DFT results

At the DFT-PBE level, MgPbZnS₃ in Imm2 shows a lattice constant a of 3.787 Å, a lattice constant b of 5.695 Å, a lattice constant c of 11.59 Å, a density of 5.224 g/cm³, a mean distance to the nearest neighbour of 2.582 Å and a shortest distance from Mg to its first shell of neighbours of 2.565 Å.
At the DFT (LDA) level, Re3Ir5 in Pmm2 shows a density of states within about 0.2 eV of the Fermi level of 0.698 states/eV per atom.
At the DFT-PBE level, EuAg₅ in P6/mmm (biaxially strained by +1% in the (0001) plane, cell otherwise fixed) shows a magnetic moment of 1.19 μB/atom.
According to DFT-PBE, HfNb₂V₃N₆ in P3m1 (+1% [112̄0] uniaxial strain) has a volume of 9.9 Å³/atom.
According to SCAN, VMoSi₂ in Pmmm has a calculated band gap of 0.00 eV.
At the DFT-PBE level, LiPdIn₂ in Fm3̄m shows a density of 7.800 g/cm³, a mean distance to the nearest neighbour of 2.873 Å, a lattice constant a of 6.635 Å and a mean distance from the Pd site to its 8 nearest neighbours of 2.873 Å.
According to DFT-PBEsol, In₃Al₄P₃As₄ in R3m ((0001) plane strained biaxially by -1.6%) has a hole mass (harmonic mean over directions) of 0.236 m_e, an energy relative to the unstrained cell of 5.828 meV/atom and a mean in-plane stress, positive in tension of -2.463 GPa.
According to PET-OMat-S (machine-learned potential), NiCo2Se4 in Fd-3m (-1% biaxial strain in the (001) plane) has a volume of 17.1 Å³/atom.
At the DFT-PBEsol level, V3Mo in Fm-3m shows a density of states within about 0.2 eV of the Fermi level of 1.392 states/eV per atom and a mean Fermi velocity of 4.267 10⁵ m/s.
According to MACE-MPA-0+D3(BJ) (machine-learned potential), alpha-TiNBr (-3% [001] uniaxial strain) (remark: without LO-TO splitting) has a highest zone-center phonon of 581 cm-1.
According to HSE06@PBE, WMoS4 in P-6m2 has a calculated band gap of 1.41 eV. In experiments on WMoS4 (alloy, P63/mmc), the band gap is 1.4 eV (photoluminescence at ambient conditions).
According to PET-MAD-S 1.6+D3(BJ) (machine-learned potential), rhombohedral Sb₂Se₃ has a lowest optical phonon at the zone centre (negative if imaginary) of 53.41 cm⁻¹.